Calculated properties

| formula | space group | system | observed | theory | result |
|---|---|---|---|---|---|
| Fe1 Ru1 S4 | No. 10 | - | - | SevenNet-l3i5 (machine-learned potential) | mean atomic volume 14 Å3/atom |
| Co2 Ni1 Si6 | No. 139 | +2% uniaxial deformation along [100], cell otherwise fixed | - | LDA | density of electronic states g(E) within roughly 0.2 eV on either side of the Fermi level 0.241 states/eV per atom; strain energy 4.942 meV atom⁻¹; axial stress under uniaxial loading (tensile positive) 6.135 GPa |
| wurtzite cadmium selenide | - | - | volume 28.05 Å³/atom (diffraction) | LDA | mean atomic volume 27 Å3/atom |
| HfVO4 | P21/c | - | - | PBEsol | ρ 7.399 g cm⁻³; average nearest-neighbour interatomic distance 1.937 Å; lattice parameter a 5.522 Å; cell length b 4.692 Å; c 5.542 Å; conventional unit-cell parameter β 113.4 deg |
| Co3 Cu3 Nb1 V1 | No. 115 | - | - | SevenNet-l3i5 (machine-learned potential) | mean atomic volume 12 Å3/atom |
| Fe2 Lu1 O4 | No. 12 | +2% (001) biaxial strain | - | MACE-MPA-0 (machine-learned potential) | strain energy -0.246 meV atom⁻¹; mean in-plane stress σ∥ (positive = tensile) 2.979 GPa |
| Al1 Mo3 W2 | No. 6 | +2% (100) biaxial strain | - | PBEsol | mean atomic volume 16 Å3/atom |
| delta-TiH2 | Fm-3m | -2.25% biaxial strain in the (110) plane | - | WC | density of electronic states g(E) within roughly 0.2 eV on either side of the Fermi level 0.451 states/eV per atom |
| Pt5 Te4 | No. 14 | - | - | r2SCAN | mean atomic volume 22 Å3/atom |
| ordered W0.2Mo0.8As0.6P0.4 | No. 8 | +2% (010) biaxial strain | - | PBE | mean atomic volume 16 Å3/atom |
| ordered Sn0.125Ge0.625Si0.25 | No. 160 | +1.5% (0001) biaxial strain | - | PBE | mean atomic volume 25 Å3/atom |
| rutile titania | No. 136 | +2% uniaxial deformation along [001], cell otherwise fixed | unstrained TiO2 (rutile, P42/mnm): band gap 3.03 eV (bulk) | HSEsol | calculated energy gap 3.2 eV |